At the GGA-PBE level, a (10-10) slab of PdNiSi in P-62m (film 10.6 angstroms in thickness) shows a calculated band gap of 0.00 eV.
According to rev-vdW-DF2, a sheet of Mn2SeTe in P4mm (2 layers) has a calculated band gap of 0.00 eV. Experiment gives Mn2SeTe (alloy, P63mc) a band gap of 2.7 eV (film, UV-visible optical transmission).
According to LDA, a (11-20) slab of B4 MgO (film 6.6 angstroms in thickness) has a calculated band gap of 3.02 eV. In experiments on bulk MgO (rock-salt, Fm-3m), the band gap is 7.8 eV (approximate).
At the r²SCAN level, a (100)-oriented slab of Fe2Co5 (thickness ≈ 8 Å, indexed as {310} in the underlying cubic cell) shows a calculated band gap of 0.00 eV.
According to GGA-PBEsol, a (010) slab of Ta2WMoN4 in Cm (film 7.6 angstroms in thickness) has a calculated band gap of 0.00 eV.
At the LDA level, the (100) surface of Y2Sc3N5 in C2/m (14.3 Å film) (remark: doubtful: the gap is so narrow that the bands may be crossed or inverted) shows a calculated band gap of 0.09 eV.
At the GGA-PBE level, the (10-10) surface of MgCd2Se3 in P63mc (7.5 Å film) shows a calculated band gap of 1.62 eV.
At the HSE level, an atomically thin sheet of MoWS4 in C2/m (2-layer slab) shows a calculated band gap of 1.81 eV. As measured, MoWS4 (alloy, P63/mmc) has a band gap of 2.2 eV (1 layer, 300 K, scanning tunnelling spectroscopy).
According to LAK, an atomically thin sheet of WMoTe3Se has a calculated band gap of 1.38 eV.
At the r²SCAN level, BaPb2Zr2TiO9 in P3m1 shows a calculated band gap of 3.02 eV.
According to PBE+D3(BJ), 3C-SiC in F-43m has a calculated band gap of 1.54 eV. Experiment gives it a band gap of 2.36 eV (3C, 300 K).
According to GGA-PBEsol, Pb4Sn4S4TeSe3 in R3m has a calculated band gap of 0.00 eV.